Simulation summary

| crystal | symmetry | functional | remark | result | lab value |
|---|---|---|---|---|---|
| Fe2Sr3O5 | Immm | r2SCAN | - | largest atomic moment 3.30 μB; magnetisation 0.00 T; lead of parallel spins over the best other order -121 meV per magnetic atom | ordered moment = 2.76 μB (for Fe, 1.4 K, neutron powder diffraction) |
| Pd5TiSi | P4/mmm | r2SCAN+rVV10 | the magnetic order is undecided | largest atomic moment 0.16 μB; magnetisation 0.02 T; size of the spin polarisation at Fermi level 49 %; lead of parallel spins over the best other order 0.0 meV per magnetic atom | - |
| CrO | P42/mmc | r2SCAN | - | largest atomic moment 2.77 μB; magnetisation 0.00 T; lead of parallel spins over the best other order -316.7 meV per magnetic atom | - |
| RhBa12Na15As16 | P1 | r2SCAN+rVV10 | the magnetic order is undecided | largest atomic moment 1.04 μB; magnetisation 0.00 T; size of the spin polarisation at Fermi level 0.00 %; lead of parallel spins over the best other order -4 meV per magnetic atom | - |
| MnHg7Cs8H8F48 | Cm | r2SCAN | the magnetic order is undecided | largest atomic moment 2.40 μB; magnetisation 0.03 T; lead of parallel spins over the best other order 0.0 meV per magnetic atom | - |
| Pt17WO36 | P-3m1 | optB86b-vdW | the magnetic order is undecided | largest atomic moment 0.60 μB; magnetisation 0.04 T | - |
| WHf7O16 | Fm-3m | r2SCAN | - | largest atomic moment 1.08 μB; magnetisation 0.00 T; lead of parallel spins over the best other order -4 meV per magnetic atom | - |
| FeCa2O4 | Cmce | r2SCAN+U | the magnetic order is undecided | largest atomic moment 3.44 μB; magnetisation 0.56 T; size of the spin polarisation at Fermi level 100 %; lead of parallel spins over the best other order 2 meV per magnetic atom | - |